PBEsol predicts that tetragonal Ca1 Mn2 P2 in I4/mmm, No. 139 (nonmagnetic calculation) has an average volume per atom of 14 Å^3/atom. PBEsol gives layered hexagonal MgMoN2 (uniaxial [11-20] strain of +1%) an average volume per atom of 10 Å^3/atom. When unstrained MgMoN2 (P63/mmc) is measured, the volume is 9.68 Å³/atom (298 K, diffraction). r2SCAN+rVV10 gives hexagonal CSe2 (carbon diselenide) in P63/mmc, No. 194 an average volume per atom of 17 Å^3/atom. r²SCAN predicts that Sn3Pb4SeTe6 in C2/m has an average volume per atom of 33 Å^3/atom. HSE06 predicts that monoclinic As1 La3 S1 in P21/m, No. 11 has an average volume per atom of 30 Å^3/atom. r²SCAN gives tetragonal Ca1 Cu1 Ga2 Pd1 in I-4m2, No. 119 an average volume per atom of 18 Å^3/atom. r²SCAN gives monoclinic Cd1 Hg4 S1 Te6 Zn2 in Cm, No. 8 an average volume per atom of 32 Å^3/atom. MACE-MPA-0+D3(BJ) (machine-learned potential) gives hexaiodobenzene (C6I6) an average volume per atom of 25 Å^3/atom. As measured, it has a volume of 25.07 Å³/atom (100 K, diffraction). SevenNet-0+D3(BJ) (machine-learned potential) gives monoclinic SO3 (sulphur trioxide) in P21/c, No. 14 an average volume per atom of 14 Å^3/atom. As measured, it has a volume of 13.78 Å³/atom (diffraction). MACE-MPA-0 (machine-learned potential) predicts that orthorhombic Rb1 Te1 in Pbam, No. 55 (uniaxial [100] strain of +2.4%) has an average volume per atom of 44 Å^3/atom. r²SCAN predicts that trigonal ZnS (zinc sulphide) in P3m1, No. 156 (-1.6% (11-20) biaxial strain) has an average volume per atom of 19 Å^3/atom. As measured, unstrained ZnS (P63mc) has a volume of 19.81 Å³/atom (diffraction). PBEsol predicts that monoclinic C1 Co1 Fe1 Si2 Y2 in Cm, No. 8 has an average volume per atom of 15 Å^3/atom. PET-OMat-S+D3(BJ) (machine-learned potential) predicts that WCl6 in R-3 (at 4.5 GPa) has an average volume per atom of 21 Å^3/atom. Experimentally, WCl6 (R-3) at ambient pressure has a volume of 25.50 Å³/atom (diffraction). HSE06+D3(BJ) predicts that monoclinic C14H8S2 in P21/c, No. 14 has an average volume per atom of 11 Å^3/atom. In experiments on C14H8S2 (P21/c), the volume is 11.53 Å³/atom (293 K, diffraction). GFN1-xTB (tight binding) predicts that CGeSi3 in Imm2 has an average volume per atom of 17 Å^3/atom. r²SCAN gives monoclinic Ir1 La4 O7 in C2/m, No. 12 (at 4 GPa) an average volume per atom of 15 Å^3/atom. BEEF-vdW gives orthorhombic Al7 Pt5 Ru2 in Cmmm, No. 65 an average volume per atom of 14 Å^3/atom. HSE06+D3 gives triclinic C14H4Br10 in P-1, No. 2 (at 1 GPa) an average volume per atom of 17 Å^3/atom. When C14H4Br10 (P-1) at ambient pressure is measured, the volume is 17.65 Å³/atom (273 K, diffraction). MACE-MPA-0 (machine-learned potential) predicts that orthorhombic Sc2Se3 (scandium(III) selenide) in Fddd, No. 70 (uniaxial [001] strain of +3%) has an average volume per atom of 25 Å^3/atom. PBEsol gives rhombohedral C3 Ga2 Hf5 in R-3m, No. 166 (-1.6% (10-10) biaxial strain) an average volume per atom of 15 Å^3/atom. r2SCAN+rVV10 gives monoclinic Pt1 S10 W4 in C2/m, No. 12 an average volume per atom of 19 Å^3/atom. BEEF-vdW gives triclinic H1 In1 Se1 in P-1, No. 2 an average volume per atom of 28 Å^3/atom. r²SCAN gives Y2O in I41/amd an average volume per atom of 20 Å^3/atom. PET-OMat-S (machine-learned potential) predicts that monoclinic H6 Li3 Rh1 in C2/m, No. 12 has an average volume per atom of 8 Å^3/atom. MACE-MPA-0 (machine-learned potential) predicts that tetragonal Ba3 Ca1 O10 Ti4 in I4/mmm, No. 139 has an average volume per atom of 15 Å^3/atom. r²SCAN predicts that orthorhombic C1 Ge5 Si4 in Imm2, No. 44 (+0.5% (001) biaxial strain) has an average volume per atom of 19 Å^3/atom. r2SCAN+rVV10 gives CsCl-type RhIn in Pm-3m (+1.5% uniaxial strain along [111]) an average volume per atom of 17 Å^3/atom. As measured, unstrained RhIn (Pm-3m) has a volume of 16.32 Å³/atom (diffraction). PBEsol predicts that Heusler MnNi2Sb in Fm-3m, No. 225 (uniaxial [001] strain of +2%) has an average volume per atom of 13 Å^3/atom. In experiments on unstrained MnNi2Sb (Fm-3m), the volume is 13.50 Å³/atom (diffraction). rev-vdW-DF2 gives trigonal Ge2 Sb2 Se5 in P-3m1, No. 164 (P-3m1-ordered, unlike-pair fraction 29%) an average volume per atom of 25 Å^3/atom. PET-OMat-S (machine-learned potential) gives CsPbBr3 in Cmcm (+1% uniaxial strain along [100]) an average volume per atom of 41 Å^3/atom. When unstrained CsPbBr3 (Pnma) is measured, the volume is 39.66 Å³/atom (293 K, diffraction). PBEsol predicts that tetragonal Se1 Sn3 Te2 in I4/mmm, No. 139 has an average volume per atom of 30 Å^3/atom. HSEsol predicts that hexagonal FeS (ferrous sulfide) in P63/mmc, No. 194 (remark: doubtful: a missing or small moment may come from starting with too little spin, or none) has an average volume per atom of 13 Å^3/atom. In the lab, FeS (P-62c) shows a volume of 15.10 Å³/atom (diffraction).